Computed values

CaIrSi$_3$ in I4mm was studied in PBEsol + spin-orbit coupling, where its bulk resistivity at room temperature equals 32.0 uOhm cm.
Within r2SCAN, Ti3TaAl2C2 in P3m1 is found to have a bulk resistivity at room temperature of 20.0 uOhm cm.
L12 MgPt$_3$ was studied in r2SCAN, where its bulk resistivity at room temperature equals 13.0 uOhm cm.
Within PBEsol, PrCo4B in P6/mmm is found to have a bulk resistivity at room temperature of 37.0 uOhm cm.
ScNiGe in Pnma was studied in r2SCAN, where its bulk resistivity at room temperature equals 33.0 uOhm cm.
cubic Laves phase HoAl$_2$ was studied in r2SCAN, where its bulk resistivity at room temperature equals 33.0 uOhm cm.
Within r2SCAN, NbPdSi in Pnma is found to have a bulk resistivity at room temperature of 77.0 uOhm cm.
Within r2SCAN, ThPd2Si2 in I4/mmm is found to have a bulk resistivity at room temperature of 18.0 uOhm cm.
LaPtGa6 in P4/mmm was studied in r2SCAN, where its bulk resistivity at room temperature equals 22.0 uOhm cm.
TaW in Cmmm was studied in r2SCAN, where its bulk resistivity at room temperature equals 7.6 uOhm cm.
Within r2SCAN, τ-Ti$_3$Ni$_{20}$B$_6$ is found to have a bulk resistivity at room temperature of 45.0 uOhm cm.
A15 V$_3$Sb was studied in PBEsol + spin-orbit coupling, where its bulk resistivity at room temperature equals 95.0 uOhm cm.
Within PBEsol + spin-orbit coupling, Pd$_3$Te$_2$ in Cmcm is found to have a bulk resistivity at room temperature of 41.0 uOhm cm.
TbPd2Sn in Fm-3m was studied in r2SCAN, where its bulk resistivity at room temperature equals 120.0 uOhm cm.
Pt$_6$CuGa in Fm$\bar{3}$m was studied in PBEsol + spin-orbit coupling, where its bulk resistivity at room temperature equals 38.0 uOhm cm.
Within PBEsol, Co$_2$FeGa in Fm$\bar{3}$m is found to have a bulk resistivity at room temperature of 6.1 uOhm cm. Measurements on Co2FeGa (Fm-3m) find a resistivity of 20 μΩ cm (polycrystal, 295 K, DC four-terminal).